First-principles data

Compound & Symmetry & Theory & Result & experiment \\
\hline
MgNb$_8$Ge$_4$C$_6$ & P2/m & r2SCAN meta-GGA & formation energy -0.48 eV/atom & - \\
spinel ZnSc$_2$Se$_4$ & - & HSE06 hybrid DFT & theoretical least direct gap 1.01 eV; theoretical band gap with spin-orbit coupling 0.85 eV & band gap 1.35 eV (powder, diffuse reflectance), band gap 1.33 eV (powder, band-to-band photoluminescence peak) \\